DFT results

orthorhombic calcium hafnium zirconium oxide (Ca3Hf2ZrO9) (space group Cmmm, orthorhombic) by AK13 => computed Eg (direct) 4.407 eV
4H-gallium selenide, [1-100] axis strained uniaxially by -1% by HSE06+D3(BJ) => computed Eg (direct) 1.969 eV [expt.: GaSe (P63mc): band gap 3.5 eV (film, 1 layer, 77 K, scanning tunnelling spectroscopy)]
trigonal AlAsSiSe (space group P3m1, trigonal) by HSE06+D3 => computed Eg (direct) 2.470 eV
rhombohedral Sr2ScSbO6 (space group R-3, rhombohedral) by LC-ωPBE => computed Eg (direct) 11.74 eV, elastic stiffness c11 179.3 GPa, elastic stiffness c12 244.6 GPa, elastic stiffness c13 95.75 GPa, elastic stiffness c33 284.2 GPa, elastic stiffness c44 -61.06 GPa
rhombohedral cesium beryllium antimonide (Cs4BeSb2) (space group R-3m, rhombohedral), at the lattice parameters of Cs4BeAs2 by LAK => computed Eg (direct) 1.682 eV
zinc oxide, under biaxial strain of -2% in the (10-10) plane by HSE => computed Eg (direct) 2.518 eV, strain-induced change in total energy 5.903 meV per atom, mean in-plane stress (negative in compression) -3.930 GPa [expt.: unstrained ZnO (wurtzite, P63mc): band gap 3.37 eV]
cubic strontium telluride (space group Pm-3m, cubic), at the lattice parameters of BaTe by PBE0 => computed Eg (direct) 1.872 eV [expt.: unstrained SrTe (Fm-3m): smallest direct gap 3.6 eV (optical spectroscopy)]
rhombohedral cadmium zinc sulfide (Cd6ZnS7) (space group R3m, rhombohedral) by GW (G0W0@r2SCAN) => computed Eg (direct) 2.185 eV
orthorhombic magnesium sulfide (space group Pmmn, orthorhombic), at the lattice parameters of MgSe by HSE => computed Eg (direct) 3.902 eV
bct Si (space group I4/mmm), +1.5% uniaxial strain along [001], other dimensions held by HSE => computed Eg (direct) 0.746 eV [expt.: unstrained Si (Fd-3m): smallest direct gap 3.5 eV (approximate value)]
trigonal lithium hexafluorotitanate (space group P-31m, trigonal) by DD-r2SCANH => computed Eg (direct) 10.02 eV
rhombohedral yttrium(III) selenide (space group R-3c, rhombohedral), at the lattice parameters of La2Se3 by GGA-PBEsol => computed Eg (direct) 1.986 eV